Computed values

GGA-PBEsol run on Mn2IrCoGe2 in P-6m2 finished: magnetic moment = 1.0 μB per atom
SCAN run on Ba₂CoMoO₆ in Fm3̄m finished: magnetic moment = 0.3 μB per atom
MACE-MPA-0 (machine-learned potential) run on BiSbSe₂Te, two-dimensional crystal finished: minimum optical phonon frequency ω_min at the Γ point (imaginary modes negative) = 43.68 1/cm
PW91 run on CuCrO₂ (copper(I) chromite) in C2/m finished: calculated band gap Eg = 1.4 eV [experiment: CuCrO2 (R-3m): band gap = 3.2 eV]
GGA-PBE run on Ga₃TeSeS, two-dimensional crystal, ε_biax = +1.5% in plane finished: electron effective mass m* = 0.18 m0
PET-OMat-S (machine-learned potential) run on Mn₃CuZn₄ in Cmmm, +1.2% shear, axes [010] and [001] finished: total energy per atom referenced to zero strain = 0.302 meV per atom, τ_shear = 0.593 GPa
PBE+D3(BJ) run on HgSe (mercuric selenide) in P3₂21 finished: atomic volume = 26 Å³/atom [experiment: HgSe (F-43m): volume = 28.07 Å³/atom (diffraction)]
PET-OMat-S (machine-learned potential) run on A15 Mo₃Os, biaxially strained by +2.4% in the (001) plane (remark: without LO-TO splitting) finished: highest-frequency Γ mode without LO–TO splitting = 251 1/cm
rev-vdW-DF2 run on Pd2SnSi in Pmn21 finished: enthalpy of formation = -0.4 eV per atom
DFT-LDA run on B₁₂PbSn in P4/mmm (remark: doubtful) finished: electron effective mass m* = 0.26 m0
HSE run on FeTe (iron monotelluride) in F4̄3m (remark: not the ground state) finished: magnetic moment = 1.7 μB per atom
GGA-PBEsol run on t-hafnium dioxide finished: calculated direct gap Eg,dir = 4.685 eV [experiment: HfO2 (monoclinic, P21/c): smallest direct gap = 5.61 eV (powder, 300 K, diffuse reflectance)]
r2SCAN+rVV10 run on KLaRu₂O₆ in Amm2 finished: atomic volume = 12 Å³/atom
HSE run on CuO (copper(II) oxide), two-dimensional crystal, using the SnO cell parameters (remark: doubtful: this k-mesh is coarse for a metal) finished: WF = 4.8 eV
GW (G0W0@PBEsol) run on TiGeO4 in Cmmm finished: calculated direct gap Eg,dir = 2.956 eV
GGA-PBE run on CsYAg₈ in C2/m finished: calculated band gap Eg = 0.0 eV
DFT-LDA run on Al₃NAsSb in P3m1 finished: calculated band gap Eg = 0.0 eV
DFT-LDA run on B2 AgGd in Pm-3m finished: enthalpy of formation = -0.3 eV per atom
r²SCAN run on LaTeCl in P4/nmm, under uniaxial strain of -1.2% in the [110] direction finished: average Poisson strain = 0.280 %
GGA-PBEsol run on 4H-elemental silicon finished: harmonic average of the effective mass of holes over crystal directions = 0.285 m0 [experiment: Si (phase not stated): hole mass = 0.16 m_e (smallest effective mass)]
SevenNet-l3i5+D3(BJ) (machine-learned potential) run on InGa₂As₃ in P6₃mc finished: VRH shear modulus G = 24.85 GPa, Young's modulus (Voigt–Reuss–Hill average) = 64.97 GPa, single-crystal elastic constant C11 = 90.20 GPa, single-crystal elastic constant C12 = 39.56 GPa, single-crystal elastic constant C13 = 35.57 GPa, single-crystal elastic constant C33 = 104.3 GPa
r2SCAN+D3(BJ) run on BiSbSe₃ in R3m finished: calculated band gap Eg = 0.3 eV
SevenNet-0 (machine-learned potential) run on Li₄CaCdSi₂ in R3̄m finished: enthalpy of formation = -0.2 eV per atom
GGA-PBEsol run on LaNi₂Si₃ in P6/mmm, biaxially strained by +2.4% in the (0001) plane finished: atomic volume = 15 Å³/atom